Calculations on ZnIr2S4 (space group Pnma, No. 62) with HSE06 yield a computed smallest direct band-gap energy Eg,dir of 1.30 eV and a computed band gap with SOC of 1.20 eV. Calculations on K7Na8MoC16 (space group Pm, No. 6) with r2SCAN (remark: the magnetic order is undecided) yield an energetic preference for ferromagnetism over the lowest-lying alternative ordering of -3 meV per magnetic atom. Calculations on Hf2N2Po (space group P6_3/mmc, No. 194) with r2SCAN yield a magnetic moment per atom of 0.00 μ_B/atom. With HSE06, we obtain for MgNb2O6 (space group C2/c, No. 15) an E_form of -2.79 eV per atom. Measurements on MgNb2O6 (Pbcn) find a formation enthalpy of -2576 kJ/mol (powder, DSC heat of reaction of MgO with Nb2O5). With r2SCAN+rVV10, we obtain for CsRbNi18In16Sb4 (space group R3m, No. 160) a weighted surface energy γ̄ (Wulff shape) of 0.31 J/m^2, a Wulff area fraction of the main facet family of 83 %, a flatness of the Wulff polyhedron of 8.62, an elongation of the equilibrium crystal shape of 1 and a Wulff shape sphericity Ψ of 0.47. Calculations on Be2PN3 (space group Cmc2_1, No. 36) with DD-RSH-CAM yield a computed smallest vertical gap relative to the band gap Eg, both from DD-RSH-CAM of 0.13 eV. With r2SCAN, we obtain for Hf2SnN4 (space group Fd-3m) a V/N of 13.2 Å^3/atom. With r2SCAN, we obtain for SrCu2Al2 (space group I4/mmm, No. 139) a K0 of 66 GPa. With r2SCAN+rVV10, we obtain for the (0 1 0) surface of ordered GeTe0.25Se0.75 (space group Pmn2_1, No. 31) a surface energy per unit area of 0.35 J/m^2. With r2SCAN+rVV10, we obtain for SnGe3(SeO3)8 (space group P2_1/c, No. 14) an elastic shear modulus of 40 GPa and a Young's modulus of 98 GPa. Calculations on Ga4BN5 (space group P-4m2) with r2SCAN yield an elastic shear modulus of 41 GPa and a Young's modulus of 114 GPa. With PBEsol, we obtain for the (2 0 1) surface of La3BC2N (space group Cmcm, No. 63) a surface energy per unit area of 0.95 J/m^2. With r2SCAN, we obtain for SmNiSi2 (space group Cmcm) a V/N of 16.7 Å^3/atom. With a hybrid's calculation of manganese's light (HSE06 ΔSCF on r2SCAN+U's structure, scaled to measurement), we obtain for MgHfBr6 (space group P-31c, No. 163) an Eem(Mn²⁺) of 1.91 eV. Calculations on Rb2K4Mg3Si3Te6Se6 (space group C2) with r2SCAN+rVV10 yield a V/N of 34.0 Å^3/atom. Calculations on TlAg2Zn2(AsO4)3 (space group C2/c, No. 15) with r2SCAN yield a K0 of 112 GPa.